First-principles data

GaFeSiO5 (space group Pnma) was studied in r²SCAN, where its crystal density equals 4.20 g/cm^3, its signed distance to the hull of all other phases (positive above) equals 50 meV per atom and its energy of cohesion equals 5.56 eV/atom.
The (111) face of PtPdCo2 (space group P4/mmm) (slab: large) was studied in r²SCAN, where its r2SCAN-calculated oxygen adsorption energy ΔE_O equals 0.03 eV.
Mg24Sr5Si18 (space group Cmmm) was studied in LDA, where its volume equals 21.4 A^3/atom.
Within r²SCAN, ReGe2 (space group C2/m) is found to have a volume of 16.1 A^3/atom.
PbSr3Se4 (space group Pm-3m) was studied in r2SCAN+rVV10, where its crystal density equals 5.43 g/cm^3, its signed distance to the hull of all other phases (positive above) equals -1 meV per atom and its energy of cohesion equals 4.43 eV/atom.
Ta2Zn3O8 (space group C2/c) was studied in HSE06, where its volume equals 12.4 A^3/atom. When it is measured, the volume is 12.26 Å³/atom (diffraction).
Within r²SCAN, Al4Co25 (space group I-43m) is found to have a net spin moment of 1.48 μB per atom.
marcasite LiO2 (space group Pnnm) was studied in r2SCANh, where its net spin moment equals 0.00 μB per atom.
Within r²SCAN, In2Pt3 (space group P6_3/mmc) is found to have a formation energy per atom of -0.58 eV/atom.
Within r²SCAN, Al2Ge3O9 (space group P321) is found to have a crystal density of 3.64 g/cm^3, a signed distance to the hull of all other phases (positive above) of 30 meV per atom and an energy of cohesion of 5.50 eV/atom.
Within r²SCAN, a neutral vacant oxygen site in VTi3O6 (space group Cc) is found to have a ΔM_tot per vacancy of 2 Bohr magnetons.
Within r²SCAN, the (010) surface of GeSiB5 (space group Cm) is found to have an ionization energy of 4.88 eV.
K2MoTeF12 (space group P1) was studied in HSE06, where its theoretical band gap Eg equals 3.02 eV.
Within HSE06, Be4ThN4 (space group Cmmm) is found to have a theoretical smallest direct gap of 2.49 eV and a theoretical SOC-corrected band gap of 2.34 eV.
Within r²SCAN, TiHfRa2O6 (space group Fm-3m) is found to have a volume of 14.1 A^3/atom.
Within HSE06+D3, Al2S3 (space group R3m) is found to have a theoretical smallest direct gap of 3.27 eV, a crystal density of 2.67 g/cm^3 and a signed distance to the hull of all other phases (positive above) of 39 meV per atom. As measured, Al2S3 (P61) has a band gap of 4.1 eV. As measured, Al2S3 (wurtzite, P63mc) has a density of 2.55 g/cm³.
CdGa2SiAs4 (space group I-42m) was studied in HSE06, where its theoretical band gap Eg equals 1.18 eV.
CaY7Si8Te24 (space group R3) was studied in RPBE (remark: on (0001)), where its potential of zero charge (RPBE) equals 0.89 V and its electrochemical double layer capacitance per unit area at the RPBE level equals 11.5 μF/cm².
Sr16Ca7TiGeW7O48 (space group P1) was studied in r2SCANh, where its crystal density equals 5.83 g/cm^3.
Within HSE06+D3, HoTlSe2 (space group R-3m) is found to have a volume of 27.2 A^3/atom.
Sc5Ti3N8 (space group R-3m) was studied in r2SCAN+rVV10, where its shear elastic modulus equals 192 GPa and its Young's modulus E equals 458 GPa.
Sc2SbSe (space group Pbam) was studied in r²SCAN, where its B0 equals 78 GPa.
Within r2SCANh, Al2CuLiS4 (space group Pc) is found to have a theoretical smallest direct gap of 3.87 eV, a crystal density of 2.75 g/cm^3 and a signed distance to the hull of all other phases (positive above) of 7 meV per atom.
Within r²SCAN, OsAg3O6 (space group R-3) is found to have a largest local moment of 0.16 Bohr magnetons, a saturation magnetization of 0.09 T, an abs(P(EF)) of 75 % and a FM stabilisation energy against the most favourable competing order of 5 meV per magnetic atom.